zinc-blende AlAs [F-43m], at 1.5 GPa by DFT-PBEsol => calculated smallest valence-to-conduction band gap at the same k-point 2.051 eV [expt.: AlAs (F-43m) at ambient pressure: smallest direct gap = 3.02 eV (at room temperature)]
Mg2BeN2 [I4/mmm] by TASK => calculated band-gap energy 2.26 eV
TaMoInC [#187] by DFT-PBEsol => elastic stiffness constant C33 301.1 GPa, elastic stiffness constant C44 107.8 GPa, Poisson's ratio (Voigt–Reuss–Hill average) 0.274, aggregate compressional wave velocity V_P 5.300 km s⁻¹, speed of sound (shear waves, polycrystal) 2.959 km s⁻¹, θ_D^el 398.9 K
Sc₄Al₃GaO₁₂ [#2] by DFT-HSE06 => heat of formation -3.27 eV/atom
Ru₂CuPtO₈ [#71] by OFR2 => atomic volume 10.4 Å3/atom
α-GeTe by B1WC => atomic volume 26.1 Å3/atom [expt.: GeTe (Fm-3m): volume = 27.27 Å³/atom (diffraction)]
MgInCu₄ [#216] by DFT-HSE06 => atomic volume 14.7 Å3/atom
IrRhIn2 [P4/mmm] by DFT-r2SCAN => atomic volume 16.6 Å3/atom
beta-SeO₂, +0.8% equibiaxial strain in (001) by r2SCAN+D3(BJ) => longest O–neighbour distance in the first coordination sphere 1.812 Å
GeSbTe₃ [#160] by DFT (LDA) => atomic volume 28.3 Å3/atom
PbC2Si5 [Cm] by PET-MAD-S 1.6 (machine-learned potential) (remark: doubtful: it relaxed to a cell whose proportions differ from the given one's by over 8%) => bulk elastic modulus 105 GPa
Ga5PAs4 [I-4m2] by PET-MAD-S 1.6 (machine-learned potential) => atomic volume 22.3 Å3/atom
roquesite (CuInS₂) by HSE12s => calculated band-gap energy 1.60 eV [expt.: band gap = 1.55 eV (chalcopyrite, single crystal, optical absorption)]
ordered Sr₁.₇₅Ca₀.₂₅As [#160] by DFT-HSE06 (remark: without LO-TO splitting) => highest phonon wavenumber at q = 0 (without LO–TO splitting) 182 cm-1
ZnP₂ [#33] by HSEsol+SOC => bulk elastic modulus 80 GPa [expt.: ZnP2 (P43212): bulk modulus = 63.6 GPa (by ultrasound, on a single crystal)]
CsYSTe [#160] by DFT-HSE06 (remark: without LO-TO splitting) => highest phonon wavenumber at q = 0 (without LO–TO splitting) 234 cm-1